Computed values

formula; symmetry; system; experiment; method; remark; result
LuO4Ta; Cmc21; -; -; GGA-PBEsol; -; bulk modulus 107 GPa
In2Ga2P3As; R3m; -; -; TM; -; computed band gap 0.5 eV
Li2CdSnSe4; I-42m; -; Li2CdSnSe4 (Pna21): volume 25.80 Å³/atom (293 K, diffraction); r2SCAN meta-GGA; -; volume 26 Å³ per atom
Hg4S3Se3Zn2; P1; -; -; PET-OMAD-S (machine-learned potential); -; volume 25 Å³ per atom
KRhTe2; R-3m; -; -; PET-MAD-S 1.6 (machine-learned potential); -; bulk modulus 41 GPa
Ba2CaSe3; P-3m1; -; -; SevenNet-l3i5 (machine-learned potential); -; bulk modulus 37 GPa
CdCsNaO2; C2/m; -; -; HSE06 hybrid DFT; -; lowest optical phonon at the zone centre (negative if imaginary) 27.05 cm⁻¹
In; Cmcm; -; -; r2SCAN meta-GGA; doubtful; mean Fermi velocity 13.96 10⁵ m/s
ordered Cs0.5Li0.5Cl; P4/nmm; -; -; GGA-PBEsol; without LO-TO splitting; highest zone-center phonon 385 cm⁻¹
WMoVC3; P-6; -; -; HSE06 hybrid DFT; -; density of states within about 0.2 eV of the Fermi level 0.352 states/eV per atom
SrSnF6; Fm-3m; -; a = 8.594 Å (ordered ReO3 type, cubic, form listed for 953 K and below); HSE06 hybrid DFT; -; "lattice constant a 8.781 Å; density 3.142 g/cm³; mean distance to the nearest neighbour 2.029 Å"
FLuSe; P4/nmm; -; -; HSE06 hybrid DFT; -; computed smallest direct gap 1.992 eV
AlCoZnZr; F-43m; -; -; HSE06 hybrid DFT; without LO-TO splitting; highest zone-center phonon 275 cm⁻¹
AgAl2AuO4; P-6m2; under 5 GPa pressure; -; PET-MAD-S 1.6 (machine-learned potential); -; volume 11 Å³ per atom
Hf2PdPt; Cmmm; -; -; LDA (VWN); -; computed band gap 0.0 eV
fcc Al; -; -; shear modulus 26 GPa (typical value), Young's modulus 70 GPa (fcc), C11 106.75 GPa (single crystal, 298 K), C12 62.2 GPa (single crystal, 293 K, isothermal), Poisson's ratio 0.33 (cast); GGA-PBEsol; doubtful; "density of states within about 0.4 eV of the Fermi level 0.374 states/eV per atom; shear modulus (Hill average) 30.48 GPa; Young's modulus (Hill average) 81.32 GPa; elastic constant C11 108.0 GPa; elastic constant C12 68.45 GPa; Poisson's ratio (Hill average) 0.334"
Mg2Sb2O7; C2/m; -; -; HSE06 hybrid DFT; -; computed band gap 4.1 eV
ordered Cs0.5Rb0.5LiS; P4mm; -; -; SG4; -; static dielectric constant 9
CuO3Se; P-1; under 8 GPa pressure; CuO3Se (P21/c) at ambient pressure: volume 13.36 Å³/atom (diffraction); CHGNet 0.3.0+D3(BJ) (machine-learned potential); not the ground state; volume 10 Å³ per atom
cubic Laves phase Cr2Ta; -; uniaxial strain ∥ [111]: +1%; -; HSE06 hybrid DFT; without LO-TO splitting; highest zone-center phonon 415 cm⁻¹
ordered Sr0.25Ca0.75Te0.75S0.25; Amm2; -; -; r2SCAN meta-GGA; doubtful; electron effective mass 0.37 electron masses
Cd3S2Se4Sn3; P-3m1; -; -; optB88-vdW; doubtful: it includes the strain energy of another functional's geometry; formation energy -0.5 eV per atom
ordered Ba0.5Sr0.5Al2; Imm2; -; -; r2SCAN+D3(BJ)+SOC; -; computed band gap 0.0 eV
AsB4PSb2; Amm2; -; -; GGA-PBEsol; -; "hole mass (harmonic mean over directions) 0.232 m_e; shear modulus (Hill average) 106.0 GPa; Young's modulus (Hill average) 248.3 GPa; Poisson's ratio (Hill average) 0.171; Vickers hardness (empirical estimate) 16.01 GPa"